First-principles data

According to PBEsol, the (100) surface of Hg5S2Se2Te (Imm2) (4.3 Å film) has an ionisation energy of 5.14 eV.

At the PBE level, 2H-silicon carbide (remark: doubtful: it includes the strain energy of another functional's geometry) shows an E_form of -0.26 eV/atom. In the lab, SiC (F-43m) shows a formation enthalpy of -73.1 kJ/mol (give or take 0.033, at 298 K).

According to PET-OMAD-S (machine-learned potential), 1T-titanium diselenide (P-3m1) (remark: doubtful: it includes the strain energy of another functional's geometry) has an E_form of -1.14 eV/atom.

According to WC, the (100) NbMo₂ surface (Fmmm) (8.0 Å thick layer) (remark: doubtful: it includes the strain energy of another functional's geometry) has a γ_surf of 3.50 J/m^2.

According to PBE, the (100) GeSc₂SeTe₃ surface (Imm2) (8.6 Å thick layer) (remark: doubtful: it includes the strain energy of another functional's geometry) has a γ_surf of 0.19 J/m^2.

According to LDA, Fe₃Ag (Pm-3m) has a DOS within ~0.4 eV of E_F of 1.016 states/eV per atom, a spin polarisation of the electronic states near the Fermi level of -49.38 % and a largest atomic spin magnetic moment of 2.501 μ_B.

According to PBEsol, HfNiGe₂ (Pmn2₁) has an atomic volume of 15.6 Å³ per atom.

At the PET-OMat-S (machine-learned potential) level, In₂Ga₅P₅As₂ (R3m) shows an E_form of -0.32 eV/atom.

At the r2SCAN level, a neutral Ag vacancy in Ag3Cd (P63/mmc) (24-atom cell, Ag-rich) shows an E_form of 0.56 eV.

According to PBE+D3, a 2D sheet of In₃Se₂S (Cm) (1L nanosheet) (remark: doubtful) has an electron affinity of 4.32 eV.

At the rev-vdW-DF2 level, zinc selenide shows a maximum zone-centre phonon frequency ω_max of the modelled cell of 198.9 cm⁻¹.

According to RPBE, the (110) PbSnTe₂ surface (P4/mmm) (19.4 Å thick layer) has an electron affinity of 3.49 eV.

According to PBEsol, the (11-20) InGaNAs surface (R3m) (5.4 Å thick layer) has an electron affinity of 4.58 eV.

At the PBEsol level, the (010) surface of VMnAlB2 (Amm2) (8.7 Å film) (remark: doubtful) shows a calculated energy gap of 0.00 eV.

At the PBEsol level, the (11-20) In₂CTe surface (R3m) (3.9 Å thick layer) shows an ionisation energy of 5.05 eV.

At the r2SCAN level, C substituting for N (site 1 of 2) in beta-Si3N4 (P63/m) (1 in 16) shows a calculated width of the largest electronic gap close to E_F of 3.138 eV and a calculated E_gap (HOMO-LUMO) of 1.222 eV. In the lab, undoped Si3N4 (amorphous) shows a band gap of 5.0 eV (approximate value).